DFT results

A neutral S monovacancy (V(S)) (site 2 of 2) in ZrSSe (Pmn21, orthorhombic) (24-atom cell) was studied in DD-RSH-CAM (remark: doubtful: the moment doesn't fit the electron count, so bands are partly filled on this k-mesh), where its theoretical maximum bandgap in the neighbourhood of the Fermi energy equals 0.427 eV, its theoretical HOMO-LUMO gap equals 0.000 eV, its total spin moment ms of the cell equals 1.5 Bohr magnetons and its highest spin moment of any atom equals 0.174 Bohr magnetons. As measured, ZrSSe (P-3m1) has a band gap of 1.46 eV (single crystal, n-type, approximate). Within RS-DDH, neutral interstitial O (O(i)) in Ca2AlNbO6 (P21/c, monoclinic) (40-atom cell) is found to have a theoretical maximum bandgap in the neighbourhood of the Fermi energy of 5.616 eV and a theoretical HOMO-LUMO gap of 5.616 eV. N on the S site (N(S)) (site 2 of 3) in Pb2Cd6S3Se5 (Cm, monoclinic) (1 in 6) was studied in HSE06, where its theoretical maximum bandgap in the neighbourhood of the Fermi energy equals 0.608 eV and its theoretical HOMO-LUMO gap equals 0.000 eV. Within DD-r2SCANH, CaTaNO2 (I4/mcm, tetragonal) is found to have a theoretical maximum bandgap in the neighbourhood of the Fermi energy of 2.494 eV and a theoretical HOMO-LUMO gap of 2.494 eV. When CaTaNO2 (alloy, Pnma) is measured, the band gap is 2.44 eV. As substituting for N (site 2 of 3) in α-P3N5 (C2/c) (1 in 20) was studied in PBE0, where its theoretical maximum bandgap in the neighbourhood of the Fermi energy equals 5.221 eV and its theoretical HOMO-LUMO gap equals 5.221 eV. In experiments on P3N5 (amorphous), the optical gap is 5.1 eV (film, approximate value). Within PBEsol, Fr2CdTe2 (Ibam) is found to have a theoretical maximum bandgap in the neighbourhood of the Fermi energy of 1.610 eV and a theoretical HOMO-LUMO gap of 1.610 eV. Within PBEsol, Se substituting for Cl (6-fold site) in Cs2ScCl5 (P4/mmm) (1 in 20) is found to have a theoretical maximum bandgap in the neighbourhood of the Fermi energy of 2.721 eV and a theoretical HOMO-LUMO gap of 0.000 eV. Pb substituting for Ge in GeSe2 (I-42d) (1 in 10) was studied in HISS, where its theoretical maximum bandgap in the neighbourhood of the Fermi energy equals 2.154 eV and its theoretical HOMO-LUMO gap equals 2.154 eV. In experiments on undoped GeSe2 (amorphous), the optical gap is 2.1 eV (298 K). Within HSE06, a neutral H interstitial in CoPbO6At (P312) (27-atom cell) is found to have a theoretical maximum bandgap in the neighbourhood of the Fermi energy of 1.152 eV, a theoretical HOMO-LUMO gap of 1.152 eV and a total spin moment ms of the cell of 1 Bohr magnetons. Ru on the Se site (Ru(Se)) (site 2 of 2) in γ-GaSe (R3m, rhombohedral) (1 in 14) was studied in r2SCAN, where its theoretical maximum bandgap in the neighbourhood of the Fermi energy equals 0.464 eV and its theoretical HOMO-LUMO gap equals 0.067 eV. In the lab, undoped GaSe (R3m) shows a band gap of 2.1 eV (Photoluminescence). Within r2SCAN, Au on the Cd site (Au(Cd)) (site 1 of 2) in BeCd3Te4 (I-42m, tetragonal) (1 in 15) (remark: doubtful: the moment doesn't fit the electron count, so bands are partly filled on this k-mesh) is found to have a theoretical maximum bandgap in the neighbourhood of the Fermi energy of 1.310 eV and a theoretical HOMO-LUMO gap of 0.000 eV. Within HSE06, Al on the Sb site (Al(Sb)) in tetradymite-type Sb2SeTe2 (R-3m, rhombohedral) (7.14% Al) is found to have a theoretical maximum bandgap in the neighbourhood of the Fermi energy of 0.767 eV and a theoretical HOMO-LUMO gap of 0.767 eV. Experiment gives undoped Sb2SeTe2 (R-3m) a band gap of 0.34 eV (296 K, optical transmission).